When ZrGeSiO6 in P2 is calculated with r2SCAN meta-GGA, the volume is 18 Å³/atom. We ran DFT (PBE) on S5TeZn6 in Cm (-2% uniaxial strain along [100]) and found that its volume is 21 Å³/atom. We ran DFT-LDA on CGe3Si2Ta2 in Cmm2 (at 4 GPa) and found that its volume is 15 Å³/atom. When La5Pb3 in P6_3/mcm (+2.4% biaxial strain in the (0001) plane) is calculated with DFT (PBE), the volume is 36 Å³/atom. Experimentally, F2Mg (P42/mnm) at ambient pressure has a volume of 10.87 Å³/atom (diffraction). We ran PBEsol+D3(BJ) on rutile F2Mg (at 2.5 GPa) and found that its volume is 11 Å³/atom. Experiment gives KZnF3 (Pm-3m) a volume of 13.29 Å³/atom (diffraction). We ran DFT (PBE) on cubic perovskite KZnF3 in Pm-3m and found that its volume is 14 Å³/atom. When MoN3NbTi in Amm2 (-0.8% biaxial strain in the (001) plane) is calculated with r2SCAN meta-GGA, the volume is 10 Å³/atom. When AsB2Ga2N3 in R3m (at 1 GPa) is calculated with rev-vdW-DF2, the volume is 11 Å³/atom. Experimentally, unstrained GaO4P (P3121) has a volume of 12.74 Å³/atom (293 K, diffraction). We ran DFT (PBEsol) on GaO4P in I-4 (+3.6% uniaxial strain along [110]) and found that its volume is 15 Å³/atom. When Al3InN4 in P3m1 is calculated with DFT (PBE), the volume is 12 Å³/atom. We ran rigid-ion Morse (force field) on GeO8Si3 in C2 and found that its volume is 14 Å³/atom. Experiment gives Sn (I41/amd) a volume of 27.05 Å³/atom (diffraction). When simple cubic Sn is calculated with DFT-LDA, the volume is 27 Å³/atom. When Te (P3121) is measured, the volume is 34.00 Å³/atom (diffraction). We ran PBE+D3 on trigonal Te in P3121 and found that its volume is 33 Å³/atom. When SnSi7 in P-4m2 is calculated with SevenNet-0 (machine-learned potential), the volume is 22 Å³/atom. We ran rev-vdW-DF2 on AsTe in Fm-3m (-0.5% biaxial strain in the (001) plane) and found that its volume is 27 Å³/atom. When MnRh2Ti in Fm-3m is calculated with DFT (PBE), the volume is 15 Å³/atom. When LaSnAlTiO6 in F-43m is calculated with MACE-MPA-0 (machine-learned potential), the volume is 12 Å³/atom. When GaAl2BN4 in Pm (at 12 GPa) is calculated with PET-OMat-S (machine-learned potential), the volume is 9 Å³/atom. When Si4Ti2VZr in Pmm2 (at 4 GPa) is calculated with DFT (PBE), the volume is 15 Å³/atom. When Pb3S4Sn in P4/mmm is calculated with DFT-LDA, the volume is 24 Å³/atom. When CaO6SrZr2 in I-42m (-2% uniaxial strain along [001]) is calculated with DFT (PBEsol), the volume is 13 Å³/atom. When CuPd3Sn4 in P-3m1 is calculated with r2SCAN meta-GGA, the volume is 20 Å³/atom. Experimentally, Fe3Pt (Pm-3m) has a volume of 12.97 Å³/atom (diffraction). We ran MACE-MPA-0 (machine-learned potential) on L12 Fe3Pt and found that its volume is 13 Å³/atom. When InO6Sc3 in R3 (+1% biaxial strain in the (0001) plane) is calculated with PET-OMAD-S+D3(BJ) (machine-learned potential), the volume is 12 Å³/atom. As measured, AsGa (F-43m) has a volume of 22.59 Å³/atom (diffraction). When AsGa in P6_3/mmc is calculated with PET-OMat-S (machine-learned potential), the volume is 20 Å³/atom. When SSe3Sn2 in P3m1 is calculated with r2SCAN+D3(BJ), the volume is 24 Å³/atom. When CoSi4Ti2Zr in Pmm2 is calculated with DFT-LDA, the volume is 14 Å³/atom. When Co2GePt2Si in P-6m2 (at 4 GPa) is calculated with DFT (PBE), the volume is 13 Å³/atom. When Ca2O6SnZr in Amm2 is calculated with DFT (PBE), the volume is 15 Å³/atom. When C3Co4Lu2Mn3 in P6/mmm is calculated with DFT (PBE), the volume is 11 Å³/atom. When Hf2IrSi4Ti in Pm (-0.75% uniaxial strain along [010]) is calculated with r2SCAN meta-GGA, the volume is 16 Å³/atom. When STeTi in P-3m1 is calculated with PBE+D3(BJ), the volume is 22 Å³/atom.